{"formula": "PtFe", "sg": "P4/mmm", "case": "lattice parameters set to NiFe values", "measured": "unstrained Fe0.5Pt0.5 (alloy, Fm-3m): saturation moment per atom = 1.48 μB (4.2 K, magnetization)", "xc": "GGA-PBEsol", "net spin moment [Bohr magnetons per atom]": 1.1}
{"formula": "cubic rubidium lead iodide", "case": "lattice parameters set to CsPbI3 values", "xc": "r²SCAN", "harmonic average of the effective mass of holes over crystal directions [m₀]": 0.155}
{"formula": "W3MoS4Se4", "sg": "P-6m2", "xc": "rev-vdW-DF2", "remark": "doubtful: it includes the strain energy of another functional's geometry", "formation energy per atom [eV per atom]": -0.8}
{"formula": "Hf3Mo2N5", "sg": "R-3m", "xc": "PW91", "theoretical bandgap [eV]": 0.0}
{"formula": "In3Sn", "sg": "Cm", "xc": "GGA-PBEsol", "volume [Å^3/atom]": 29}
{"formula": "Ba3GaPO7", "sg": "P63mc", "xc": "GGA-PBE", "formation energy per atom [eV per atom]": -2.6}
{"formula": "BaPbSn2O6", "sg": "Amm2", "case": "(100) biaxial strain, ε_∥ = -4.5%, ε_⊥ = 0", "xc": "GGA-PBEsol", "strain-induced change in total energy [meV per atom]": 71.71, "average in-plane stress (tensile positive) [GPa]": -20.94}
{"formula": "HfSi5N8", "sg": "Pm", "xc": "GFN1-xTB (tight binding)", "remark": "doubtful", "electron band mass [m₀]": 6.49}
{"formula": "cuprite-type silver oxide", "sg": "Pn-3m", "measured": "band gap = 1.46 eV", "xc": "HSE06@PBE", "theoretical min. direct gap [eV]": 1.206}
{"formula": "In2SeS", "sg": "P-6m2", "xc": "r2SCAN+D3(BJ)", "lattice parameter along the a axis [Å]": 3.946, "c-axis length [Å]": 16.64, "D_calc [g/cc]": 5.043, "average nearest-neighbor distance [Å]": 2.583, "distance from selenium to the closest atom in its first coordination shell [Å]": 2.626, "longest Se–X distance (X = first-shell neighbor) [Å]": 2.626}
{"formula": "BiSbSeTe2", "sg": "R3m", "xc": "PBE+D3(BJ)", "formation energy per atom [eV per atom]": -0.2}
{"formula": "Sn2CoTaO6", "sg": "Fm-3m", "xc": "GGA-PBE", "theoretical bandgap [eV]": 0.7}